Computed values

Crystal	Space group	System	Functional	Remark	Result	experiment
monoclinic Ni₇PdGa₁₆S₃₂	C2/m	-	r2SCAN+rVV10	-	shear modulus 27 GPa; Young's modulus 67 GPa	-
rhombohedral Ac₂FeAlO₆	R3̄	ion: H, by: interstitial, directions: 3	a search for hops corrected in HSE06 (with a learned potential, which alone relaxed some or all structures)	-	HSE06 hydrogen interstitial migration energy for three-dimensional diffusion 0.36 eV	-
tetragonal CaCuF₄	I4/mcm	-	r2SCAN	-	net magnetic moment μ 0.00 μB/atom	-
monoclinic Na₆(BO₄)(BO₃)	Pc	(102̄) surface	r2SCAN	-	surface formation energy 0.42 J m-2	-
MgCdTe2	P2/m	-	r2SCAN	-	average volume per atom 35.2 Å³ per atom	-
orthorhombic CuInZrSe₂S	Cmcm	-	HSE06 with spin-orbit coupling	-	Eg (HSE06+SOC) 0.58 eV; valence-band-edge spin splitting calculated with HSE06 0.000 meV; VBM k-linear spin-splitting strength (HSE06+SOC) 0.00 eV Å; Rashba contribution to the spin texture at the valence band edge (HSE06) 0.00 %; HSE06 spin-splitting energy ΔE at the CBM 0.000 meV; HSE06 linear spin-splitting constant α_CBM 0.00 eV Å	-
cubic Hf₁₆Ni₃₁CdAl₁₆	I4̄3m	-	PBEsol	-	ρ_calc 9.81 g/cm³; energy relative to competing phases 34 meV atom⁻¹; density of states at the Fermi level 0.73 per eV per atom	-
tetragonal Ba₈Hf₆O₁₉	P4/mmm	-	r2SCAN	-	average volume per atom 16.2 Å³ per atom	-
(110)-oriented chalcopyrite ZnGeN₂ surface	-	-	r2SCAN	-	ionisation energy 6.02 eV	-
orthorhombic Sr₇CrTa₄V₄O₂₄	P222	-	r2SCAN+U	-	maximum on-site magnetic moment 3.28 μ_B; μ_0M_s 0.00 T; energetic preference for ferromagnetism over the lowest-lying alternative ordering -8 meV per magnetic atom	-
cubic MgS	F4̄3m	-	r2SCANh	-	average volume per atom 22.6 Å³ per atom	MgS (Fm-3m): volume = 17.61 Å³/atom (diffraction)
monoclinic SrHg₃Ru₄O₁₂	C2/m	-	r2SCAN	-	ρ_calc 7.38 g/cm³; energy relative to competing phases 62 meV atom⁻¹; cohesive energy per atom 4.25 eV/atom; density of states at the Fermi level 0.26 per eV per atom	-
LiSr4BiTe3	Pbcm	-	r2SCAN+rVV10	-	net magnetic moment μ 0.00 μB/atom	-
triclinic Ba₉PbBi₁₆O₃₄	P1	-	r2SCAN	-	enthalpy of formation -1.77 eV/atom	-
monoclinic Li₄Pt₂₁Cu₁₄	C2/m	-	r2SCAN	-	shear modulus 78 GPa; Young's modulus 207 GPa	-
rhombohedral CsBa₂La₁₁Cu₂₀Au₄	R3̄m	-	PBEsol	-	ρ_calc 7.49 g/cm³; energy relative to competing phases 27 meV atom⁻¹; density of states at the Fermi level 0.69 per eV per atom	-
triclinic Rb₄Ni₁₁O₂₄	P1̄	-	r2SCAN+U	-	average volume per atom 13.7 Å³ per atom	-
orthorhombic AgMg₂GaSe₄	Pmn2₁	-	r2SCAN+rVV10	-	net magnetic moment μ 0.00 μB/atom	-
triclinic IrTa₃Sb₁₂O₃₂	P1	-	r2SCAN	the magnetic order is undecided	net magnetic moment μ 0.04 μB/atom	-
triclinic Ag₄SnGe₃P₄H₁₂I₈Br₄	P1	carriers: holes	HSE06 with spin-orbit coupling where it matters, averaged at 300 K, over all directions	-	average effective mass of holes with the HSE06 hybrid functional 0.53 m_0	-
TlGdSe2	R-3m	-	r2SCAN	-	ρ_calc 7.26 g/cm³; energy relative to competing phases -49 meV atom⁻¹; cohesive energy per atom 4.37 eV/atom	TlGdSe2 (monoclinic): density = 7.13 g/cm³ (X-ray)
tetragonal BaSrCa₄Ru₈Si₈	P4mm	-	r2SCAN	-	elongation of the equilibrium crystal habit 1; equilibrium morphology flatness 7.05; Wulff area fraction of the main facet family 79 %; Wulff-shape surface energy Σγ_hkl A_hkl/ΣA_hkl 0.51 J m-2; nanoparticle formation energy (size 5 nm) -0.577 eV/atom; sphericity of the Wulff shape 0.53	-
Ca2FeCrO5	Pmc21	-	r2SCAN+U	-	K0 131 GPa	-
orthorhombic Co₂HfSi	Pnma	-	r2SCAN	-	enthalpy of formation -0.53 eV/atom	-